Computed values

PET-MAD-S 1.6 (machine-learned potential) predicts that cubic zirconium(IV) oxide (Fm-3m) has a volume of 10.9 Å³ per atom. In experiments on it, the volume is 10.99 Å³/atom (diffraction).

PBEsol gives Fe5B2Sn (I4/mcm) (remark: doubtful: it includes the strain energy of another functional's geometry) a formation energy of -0.13 eV per atom.

WC gives potassium lutetium sulfide (R-3m) a formation energy of -1.90 eV per atom.

PBEsol predicts that ScCoTe (P4_2/mmc) has a volume of 18.8 Å³ per atom.

PBEsol predicts that Na2SrGeS4 (I-42m) has a volume of 23.6 Å³ per atom. In experiments on Na2SrGeS4 (R3c), the volume is 23.15 Å³/atom (296 K, diffraction).

r²SCAN gives L12 trinickel silicide (on the lattice of Ni3Ge) (remark: doubtful) a density of states within about 0.2 eV of the Fermi level of 0.519 states/eV per atom.

PBEsol predicts that briartite (Cu2FeGeS4) has a density of states within about 0.2 eV of the Fermi level of 0.316 states/eV per atom, a spin polarisation near the Fermi level of -53.78 % and a largest spin moment on one atom of 2.881 μB. When it is measured, the ordered moment is 3.5 μB (for Fe, 4.2 K, powder neutron diffraction).

PET-OMat-S (machine-learned potential) predicts that ErTaP2Cl2 (R-3m) (at 6 GPa) has a volume of 18.8 Å³ per atom.

PET-OMAD-S (machine-learned potential) predicts that HfZrTi2N4 (Cmmm) (+4.5% biaxial strain in the (001) plane) has an energy relative to the unstrained cell of 59.97 meV/atom and a mean in-plane stress, positive in tension of 19.03 GPa.

PBE gives TaWS2Se2 (P-6m2) a density of states within about 0.2 eV of the Fermi level of 0.440 states/eV per atom.

revPBE gives Co3NiSi8 (R-3m) (+1% uniaxial strain along [11-20]) a calculated band gap of 0.00 eV.

PBE gives LuBiAl2O6 (Fm-3m) (at 3 GPa) a volume of 10.4 Å³ per atom.

PBE gives LiLaCdP2 (Pmmm) (at 2.5 GPa) (remark: doubtful) a density of states within about 0.2 eV of the Fermi level of 0.219 states/eV per atom.

optB88-vdW predicts that ordered AlSe0.5S0.5 (R3m) has a volume of 24.1 Å³ per atom.

PBE+D3(BJ) gives ordered InSe0.5S0.5 (P-3m1) (-1.5% biaxial strain in the (0001) plane) a lowest optical phonon at the zone centre (negative if imaginary) of 21.94 cm⁻¹.

LDA gives TiHf2Si6 (C222) a density of states within about 0.2 eV of the Fermi level of 0.377 states/eV per atom.

PBE gives La3FeAl2O9 (P4/mmm) (-1.5% uniaxial strain along [001]) a lattice constant a of 3.831 Å, a lattice constant c of 11.35 Å, a density of 6.683 g/cm³, a mean distance to the nearest neighbour of 2.055 Å, a shortest distance from O to its first shell of neighbours of 1.867 Å and a longest distance from O to its first shell of neighbours of 1.934 Å.

PBE gives ordered AlP0.75As0.25 (Cm) (+1.2% biaxial strain in the (001) plane) a lowest optical phonon at the zone centre (negative if imaginary) of 94.47 cm⁻¹, a mean electronic relative permittivity of 8.522 and a long-wavelength refractive index (mean over directions) of 2.919.

PBEsol predicts that Ti3Co3Ge2Si (P-6) (+4.5% shear strain between [11-20] and [1-100]) has a density of states within about 0.2 eV of the Fermi level of 0.775 states/eV per atom, an energy relative to the unstrained cell of 7.456 meV/atom and a shear stress of 4.076 GPa.

r²SCAN predicts that Pb2SnTiO6 (P4/mmm) has a formation energy of -2.07 eV per atom.

rev-vdW-DF2 gives MoVS4 (P-6m2) (+1% biaxial strain in the (0001) plane) a lattice constant a of 3.196 Å, a lattice constant c of 12.02 Å, a density of 4.296 g/cm³, a mean distance to the nearest neighbour of 2.388 Å, a shortest distance from V to its first shell of neighbours of 2.361 Å and a longest distance from V to its first shell of neighbours of 2.361 Å.

PBE predicts that rock-salt NaBr (Fm-3m) (+2.4% biaxial strain in the (001) plane) has a density of 3.018 g/cm³, a mean distance to the nearest neighbour of 2.977 Å, a shortest distance from Na to its first shell of neighbours of 2.977 Å, a longest distance from Na to its first shell of neighbours of 3.083 Å and a strain normal to the (001) plane of -1.127 %. Measurements on unstrained NaBr (NaCl structure, Fm-3m) find a density of 3.2 g/cm³.

HSE06@PBE gives a sheet of In2GaSb3S9 a calculated smallest direct gap of 1.914 eV.

rev-vdW-DF2 gives IrOTe (P3m1) a density of states within about 0.2 eV of the Fermi level of 1.098 states/eV per atom and a mean Fermi velocity of 2.288 10⁵ m/s.

PBE predicts that a two-dimensional (2D) nanosheet of FeBiSbTe4 has a density of states within about 0.2 eV of the Fermi level of 0.600 states/eV per atom and a largest spin moment on one atom of 3.083 μB.

HSEsol predicts that ordered PbZr0.5Ti0.5O3 (Imm2) has a calculated band gap of 3.88 eV.

PBEsol gives PtIr (P-3m1) a resistivity times mean free path, ρλ (in the basal plane) of 4.734 10⁻¹⁶ Ω m² and a resistivity times mean free path, ρλ (along c) of 6.463 10⁻¹⁶ Ω m².

r²SCAN predicts that AlB2-type YB2 (P6/mmm) (-3% uniaxial strain along [11-20]) has a volume of 11.9 Å³ per atom. As measured, unstrained YB2 (P6/mmm) has a volume of 11.98 Å³/atom (diffraction).

PBE+D2 predicts that CrNi4 (I4/m) has a density of states within about 0.2 eV of the Fermi level of 1.207 states/eV per atom.

rev-vdW-DF2 predicts that Zn2PBr (P-6m2) has a volume of 27.9 Å³ per atom.

PBE+D3(BJ) predicts that Sb3B5N8 (P3m1) has a formation energy of 0.17 eV per atom.

r²SCAN predicts that TaWMo2As4 (Pmm2) has a formation energy of -0.26 eV per atom.